Simulation summary

* 1T-HfSe₂ (No. 164): DFT (LDA) (remark: doubtful: the gap is so narrow that the bands may be crossed or inverted) calculated smallest direct gap 1.256 eV [experimental value: smallest direct gap = 2.02 eV (1T, reflectivity)]
* InGa₅As₆ (No. 156), -3% uniaxial strain along [0001]: PBEsol0 calculated smallest direct gap 1.469 eV